As measured, GaTe (P63/mmc) has a smallest direct gap of 1.45 eV (film, optical transmission). We ran DFT (LDA) on hexagonal GaTe in P63/mmc and found that its calculated gap between filled and empty levels is 0.165 eV and its calculated widest gap near the Fermi level is 0.251 eV.
We ran r²SCAN+D3(BJ) on triclinic BiAu5S4 in P-1, no. 2 and found that its calculated gap between filled and empty levels is 0.000 eV.
When a nitrogen dopant on a silicon site (NSi) in SrSi2-type BaSi2 (6.25% N-doped) is calculated with optB88-vdW, the calculated gap between filled and empty levels is 0.000 eV.
We ran AM05 on TlSe-type InGaTe2 in I4/mcm and found that its calculated gap between filled and empty levels is 0.028 eV.
We ran DFT-HSE06 on a silicon dopant on an arsenic site (SiAs) in trigonal In6P4AsSb in P3m1, no. 156 (substituted fraction x = 1/4) and found that its calculated gap between filled and empty levels is 0.000 eV.
We ran DFT-PBEsol on Hg substituting for In (next to 3 As and 1 P) in In4GaP2As3 in C2 (1 in 12) and found that its calculated gap between filled and empty levels is 0.000 eV.
We ran DFT-PBEsol on neutral gallium on the phosphorus site (GaP) (next to 2 Ga and 2 In) in monoclinic Ga6InP2As5 in Cm, no. 8 (simulation box of 28 atoms) and found that its calculated gap between filled and empty levels is 0.000 eV.
When Ni substituting for Ga in zinc-blende GaSb in F-43m (1 in 16) is calculated with DFT-HSE06, the calculated gap between filled and empty levels is 0.000 eV and the largest spin moment on one atom is 0.878 μB.
We ran DFT-HSE06 on rhombohedral BiAlCd2O6 in R3, no. 146 and found that its calculated gap between filled and empty levels is 2.167 eV.
We ran DSH on neutral vanadium on the titanium site in monoclinic V2TiBaO8 in C2/m, no. 12 (simulation box of 48 atoms) and found that its calculated gap between filled and empty levels is 5.161 eV, its net spin moment of the cell is 1 μB and its largest spin moment on one atom is 0.879 μB.
When B1 YN is calculated with DFT (LDA), the calculated gap between filled and empty levels is 0.016 eV.
When a sheet of VMn3Te8 is calculated with DFT-HSE06 (remark: doubtful: the moment doesn't fit the electron count, so bands are partly filled on this k-mesh), the calculated gap between filled and empty levels is 0.000 eV and the largest spin moment on one atom is 3.950 μB.
When monoclinic Al2In2N3P in Pm, no. 6 is calculated with SCAN+rVV10, the calculated gap between filled and empty levels is 0.000 eV.
We ran DFT (LDA) on a zinc dopant on an aluminum site (ZnAl) (site 2 of 2) in monoclinic Al2In3As2Sb3 in Cm, no. 8 (substituted fraction x = 1/6) and found that its calculated gap between filled and empty levels is 0.000 eV.
We ran optB86b-vdW on a silver dopant on a silicon site (AgSi) in stannite-type HgCu2SiTe4 (substituted fraction x = 1/5) and found that its calculated gap between filled and empty levels is 0.000 eV.
We ran DFT-HSE06 on Cl substituting for Te in W3MoSe6Te2 in Cm (1 in 4) and found that its calculated gap between filled and empty levels is 0.000 eV.
When an oxygen dopant on a fluorine site (OF) (site 2 of 6) in triclinic Rh2BaF12 in P-1, no. 2 (substituted fraction x = 1/24) is calculated with HSE06+D3(BJ), the calculated gap between filled and empty levels is 1.992 eV, the net spin moment of the cell is 9 μB and the largest spin moment on one atom is 1.161 μB.
When a niobium dopant on a germanium site (NbGe) in monoclinic Ag2GeTe3 in Cc, no. 9 (substituted fraction x = 1/6) is calculated with DFT-PBEsol, the calculated gap between filled and empty levels is 0.000 eV.
When a neutral phosphorus interstitial (P(i)) in monoclinic AlIn5P6 in C2, no. 5 (simulation box of 36 atoms) is calculated with DFT-PBEsol (remark: doubtful: it relaxed to a cell whose proportions differ from the given one's by over 8%), the calculated gap between filled and empty levels is 0.039 eV.
We ran DFT-r2SCAN on a gallium dopant on a lead site (GaPb) (site 1 of 4) in monoclinic Pb7Se5Te2 in C2/m, no. 12 (substituted fraction x = 1/21) and found that its calculated gap between filled and empty levels is 0.000 eV.
We ran DFT-HSE06 on a tellurium dopant on an antimony site (TeSb) (site 4 of 4) in monoclinic Ga4HgSb4Se in Cm, no. 8 (substituted fraction x = 1/12) and found that its calculated gap between filled and empty levels is 0.000 eV.
We ran r²SCAN+rVV10 on a neutral Zr-on-Bi antisite (site 2 of 2) in CaBi2ZrO6 in R3 (30-atom cell) and found that its calculated gap between filled and empty levels is 1.212 eV.
We ran AM05 on a tin dopant on a silicon site (SnSi) in hexagonal WSi2 in P6222, no. 180 (16.7% Sn-doped) and found that its calculated gap between filled and empty levels is 0.000 eV.
We ran DFT-PBEsol on a bromine dopant on a tellurium site (BrTe) in orthorhombic Cd7S3Se2Te2 in Imm2, no. 44 (substituted fraction x = 1/4) and found that its calculated gap between filled and empty levels is 0.000 eV.